PET-OMAD-S+D3(BJ) (machine-learned potential) run on SnBrI3 (P21), at 1 GPa (remark: without LO-TO splitting) finished: top optical phonon = 256 cm-1
r²SCAN run on Ta2O5 (ditantalum pentoxide) (Pmmn), -2% (001) biaxial strain finished: longest distance from O to its first shell of neighbours = 2.165 Å, strain normal to the (001) plane = 1.418 %
HSE run on ordered PbGe0.25Sn0.75 (Amm2), -2.4% (010) biaxial strain finished: density of states within about 0.2 eV of the Fermi level = 0.114 states/eV per atom, energy relative to the unstrained cell = 9.725 meV/atom, mean in-plane stress, positive in tension = -1.801 GPa
BEEF-vdW run on AlV3 (P4/mmm) finished: volume = 14.0 Å³/atom
RPA@PBEsol run on Sc2RuPt (P4/mmm) (remark: doubtful: it includes the strain energy of another functional's geometry) finished: energy of formation = -0.98 eV/atom
LDA+SOC run on Pt4RuTa (F-43m) finished: density of states within about 0.2 eV of the Fermi level = 1.012 states/eV per atom, largest spin moment on one atom = 0.145 μB, largest orbital moment on one atom, in size = 0.008 μB
HSE run on TiBaN2 (P4/nmm), lattice parameters set to BaHfN2 values finished: computed smallest direct gap = 2.060 eV
SevenNet-l3i5 (machine-learned potential) run on SnPb3S4 (C2/m), -1.5% (001) biaxial strain (remark: without LO-TO splitting) finished: top optical phonon = 237 cm-1
PET-OMat-S (machine-learned potential) run on CaTeO4 (calcium tellurate) (P2/c) finished: volume = 13.7 Å³/atom; vs lab value: CaTeO4 (Pna21): volume = 16.87 Å³/atom (293 K, diffraction)
LDA run on ZrBa6Te3Se5 (Fmm2) (remark: doubtful: it includes the strain energy of another functional's geometry) finished: energy of formation = -1.75 eV/atom
GGA-PBEsol run on NbTi3Si8 (Cm) finished: computed band gap = 0.00 eV
LDA run on ordered Ga0.5Al0.5S (P-6m2) finished: elastic constant C13 = 10.54 GPa, elastic constant C33 = 33.89 GPa, elastic constant C44 = 9.93 GPa, Poisson's ratio (Hill average) = 0.241
r²SCAN run on TiMoAl (P63/mmc) finished: volume = 15.6 Å³/atom
HISS run on SnLi2K2Te4 (Fmm2), +1.2% (001) biaxial strain finished: computed band gap = 2.04 eV
MACE-MPA-0 (machine-learned potential) run on Si5C3 (R3m) finished: volume = 12.2 Å³/atom
RPA@r2SCAN run on Nb2Ti6CN (Fm-3m) finished: energy of mixing from Ti3NbN and Ti3NbC in the Pm-3m structure = -4.73 meV/atom
GGA-PBEsol run on Li3SbSe2S2 (Fmm2) finished: mean electronic relative permittivity = 5.405, long-wavelength refractive index (mean over directions) = 2.325
LDA run on ZrO2 (zirconium(IV) oxide) (P42/nmc), uniaxial strain ∥ [001]: +2% finished: volume = 11.0 Å³/atom; vs lab value: unstrained ZrO2 (P42/nmc): volume = 11.13 Å³/atom (diffraction)
GGA-PBEsol run on Ga4BAs4Sb (R3m) finished: energy of formation = -0.05 eV/atom
LAK run on β-MnNi, +4.5% strain along [001], no Poisson relaxation finished: net moment = 2.47 μB/atom
AM05 run on In3Al2AsSb4 (R3m), at 0.5 GPa finished: computed band gap = 0.00 eV
r²SCAN run on SrSbBiO6 (P312), uniaxial strain ∥ [11-20]: +1.5% finished: mean transverse strain = -0.554 %
LDA run on In3GaS3Se3 (R3), -2% biaxial strain in the (0001) plane finished: energy relative to the unstrained cell = 8.755 meV/atom, mean in-plane stress, positive in tension = -3.167 GPa
PET-MAD-S 1.6 (machine-learned potential) run on zinc-blende magnesium monosulfide finished: mean lattice thermal conductivity at 300 K = 48.95 W/(m K), mean lattice thermal conductivity at 300 K with a single isotope of each element = 52.05 W/(m K)